Computed values

crystal & symmetry & case & theory & remark & top optical phonon [cm⁻¹] & expt. \\
\hline
Au7Ni3 & No. 12 & - & EAM (force field) & without LO-TO splitting & 173 & - \\
Pd5Ni7 & No. 65 & - & DFT (PBEsol) & without LO-TO splitting & 284 & - \\
TaGeBi & No. 129 & - & PET-OMat-S (machine-learned potential) & without LO-TO splitting & 212 & - \\
InAl4N2As3 & No. 119 & - & DFT (LDA) & without LO-TO splitting & 536 & - \\
HfTa3W4 & P4/mmm & - & PET-OMat-S (machine-learned potential) & without LO-TO splitting & 182 & - \\
NbRuCo4 & No. 216 & - & DFT (PBEsol) & without LO-TO splitting & 395 & - \\
double perovskite Ba2CdWO6 & No. 225 & - & DFT (PBEsol) & without LO-TO splitting & 839 & highest zone-centre phonon 845 cm⁻¹ (powder, Raman) \\
Co5Mo3 & No. 123 & - & SevenNet-l3i5 (machine-learned potential) & not the ground state; doubtful: it relaxed to a cell whose proportions differ from the given one's by over 8%; without LO-TO splitting & 307 & - \\
MgCl2 & - & sheet & WC & without LO-TO splitting & 409 & - \\
AuCo5Sn6 & No. 164 & - & PET-OMat-S (machine-learned potential) & without LO-TO splitting & 208 & - \\
MgB2O4 & No. 87 & - & DFT (PBEsol) & without LO-TO splitting & 1225 & - \\
Fe3Al2Ga & No. 164 & - & PET-OMat-S (machine-learned potential) & without LO-TO splitting & 355 & - \\
CdZnSnSe4 & No. 82 & - & PET-OMat-S (machine-learned potential) & without LO-TO splitting & 227 & - \\
Hf7Te & No. 225 & - & DFT (PBEsol) & without LO-TO splitting & 158 & - \\
C6H8N2O2 & No. 14 & at 4 GPa & rVV10 & without LO-TO splitting & 3124 & - \\
Ru4Cu2NiAl7 & C2/m & - & DFT (PBEsol) & without LO-TO splitting & 386 & - \\
Co7Al & No. 225 & - & MEAM (force field) & without LO-TO splitting & 311 & - \\
Nb6MoNi5 & No. 71 & - & MACE-MPA-0 (machine-learned potential) & without LO-TO splitting & 227 & - \\
C4H6N2Te2Ge & Pmmn & at 2 GPa & rVV10 & doubtful: the cell isn't fully relaxed; without LO-TO splitting & 3077 & - \\
ZrS2 & - & sheet & DFT (r2SCAN) & without LO-TO splitting & 349 & - \\
Ti2Au2AlTl & No. 115 & - & PET-OMat-S (machine-learned potential) & without LO-TO splitting & 280 & - \\
NiAgCu3 & No. 8 & - & MACE-MPA-0 (machine-learned potential) & without LO-TO splitting & 217 & - \\
CuTi & No. 221 & on the lattice of CuZr & DFT (PBEsol) & without LO-TO splitting & 136 & - \\
Ta3PdPt2 & P4/mmm & - & MACE-MPA-0 (machine-learned potential) & without LO-TO splitting & 173 & - \\